Computed values

crystal	space group	system	theory	remark	εs	experimental value
BaSnO3	Cmcm	-	DFT (PBEsol)	-	14.6	BaSnO3 (perovskite, Pm-3m): static permittivity = 20 (ceramic)
tetragonal cadmium selenide	P42/mnm	-	r2SCAN+D3(BJ)-ATM	doubtful	9.2	CdSe (wurtzite, P63mc): static permittivity = 10.6 (300 K)
trigonal LaZrSbO6	P312	-	r2SCAN meta-GGA	-	18.0	-
orthorhombic Li2H4O2BrI	Pmm2	+0.5% axial strain in the [001] direction	r2SCAN+D3(BJ)	-	11.6	-
Na2CsNbO4	I-42m	-	r2SCAN meta-GGA	-	6.5	-
triclinic Cs3KH4O4	P1	-	r2SCAN meta-GGA	-	10.9	-
Cs2LiAg3F6	C2	-	r2SCAN meta-GGA	-	11.6	-
BaB2PbO6	R-3	+3% biaxial strain in the (10-10) plane, other dimensions held	r2SCAN meta-GGA	-	13.2	-
monoclinic BaSnS2	Pm	-	DFT (PBEsol)	doubtful	21.7	-
rhombohedral CsRb2InI6	R3	-	r2SCAN meta-GGA	-	6.2	-
tetragonal perovskite strontium hafnate	-	-	r2SCAN meta-GGA	doubtful: two programs disagree under PBEsol	34.3	SrHfO3 (orthorhombic perovskite, Pnma): static permittivity = 26.2 (300 K, parallel-plate capacitance)
monoclinic GaAl5P5As	Cm	under 3 GPa pressure	DFT (PBEsol)	-	10.8	-
LuInO2F2	Pc	-	DFT (PBEsol)	-	11.5	-
orthorhombic cadmium diphosphide	-	-	r2SCAN meta-GGA	-	10.6	-
tetragonal Sr4PbTeSe4	I4/m	-	r2SCAN meta-GGA	-	22.1	-
triclinic Zn6S2TeSe3	P1	-1.5% axial strain in the [001] direction	r2SCAN meta-GGA	-	9.5	-